First-principles data

Formula; Space group; Case; Functional; Remark; Result; observed
PbSnO3; I4/mcm; -1.5% biaxial strain in the (001) plane; DFT-r2SCAN; -; volume 13 Å³/atom; unstrained PbSnO3 (Fd-3m): volume = 15.39 Å³/atom (diffraction)
Rb2CsNbO4; Aem2; -; DFT-PBEsol; -; electron effective mass m* 0.54 mₑ; -
orthorhombic ordered Co2Si0.5Ge0.5; Pmc21; in the unit cell of Ru4SiGe; DFT-HSE06; -; calculated E_gap 0.0 eV; -
trigonal diiron silicide; P-3m1; +1% biaxial strain parallel to (0001), zero out-of-plane strain; DFT (LDA); -; "DOS within ~0.2 eV of EF 0.641 states/eV per atom; degree of spin polarisation around EF 38.82 %; maximum site-projected spin moment 2.408 μB; magnetocrystalline anisotropy energy E_MCA (positive favors an easy axis) -0.053 meV/atom; magnetocrystalline anisotropy energy per unit volume (positive values favor an easy axis) -0.830 MJ/m³; orbital magnetic moment μL of the most magnetic species 0.012 μB"; -
tetragonal Ag6GeSO8; I41/amd; [100], [001] shear strain component = +4.5%; DFT-HSE06; -; calculated direct gap Eg,dir 0.793 eV; -
L12 trinickel aluminide; -; +2% biaxial strain parallel to (001), zero out-of-plane strain; DFT-HSE06; -; net magnetic moment μ 0.3 Bohr magnetons per atom; unstrained Ni3Al (L12, Pm-3m): saturation moment per atom = 0.0575 μB
W2VSnS8; Imm2; -2.25% biaxial strain in the (010) plane; HSE12s; -; calculated E_gap 0.0 eV; -
tetragonal Al2CoPt2MnTi2; P-4m2; -; DFT-r2SCAN; -; "DOS within ~0.2 eV of EF 0.220 states/eV per atom; degree of spin polarisation around EF 41.04 %; maximum site-projected spin moment 1.633 μB"; -
tetragonal tungsten trioxide; P-421m; uniaxial strain ∥ [001]: -0.8%; LAK; doubtful; electron effective mass m* 0.41 mₑ; unstrained WO3 (P21/c): electron mass = 0.9 m_e (298 K, approximate value)
tetragonal GaAlAgLiS4; I-4; -; DFT-r2SCAN; -; ΔEf -1.1 eV atom⁻¹; -
tetragonal CoFe2Ge; P4/mmm; -; rVV10; -; net magnetic moment μ 1.3 Bohr magnetons per atom; CoFe2Ge (F-43m): saturation moment per atom = 1.35 μB (polycrystal, 5 K, SQUID magnetometry at 5 T)
Pt3AlNi4; Pmm2; -; MACE-MPA-0 (machine-learned potential); -; incompressibility 211 GPa; -
trigonal ZnPt2Ge2; P-3m1; P = 8 GPa; DFT-PBEsol; -; volume 16 Å³/atom; -
tetragonal Pt3Fe5; I-4m2; -; DFT-r2SCAN; -; "DOS within ~0.2 eV of EF 0.721 states/eV per atom; degree of spin polarisation around EF -68.69 %; maximum site-projected spin moment 3.160 μB"; -
rhombohedral Fe2YbO4; R-3m; -; DFT-r2SCAN; 4f moments left out; net magnetic moment μ 1.4 Bohr magnetons per atom; -
monoclinic gold(III) chloride; P21/c; [001], [010] shear strain component = +1.5%; OFR2; -; median of the energy distribution of optical transitions 4.154 eV; -